First-principles data

revPBE predicts that hcp Er (remark: 4f moments left out) has a total magnetic moment per atom of 0.00 Bohr magnetons per atom. Experiment gives Er (P63/mmc) a saturation moment per atom of 9.1 μB. PBEsol predicts that Nowotny chimney-ladder Mn15Si26 has a spin contribution to the Mn magnetic moment of 0.00 Bohr magnetons. r2SCAN predicts that OsGe2 (C2/m) has a mean atomic volume of 15.7 Å^3/atom. PBE0 predicts that hexagonal close-packed Lu has a mean atomic volume of 30.4 Å^3/atom. Measurements on it find a volume of 29.69 Å³/atom (diffraction).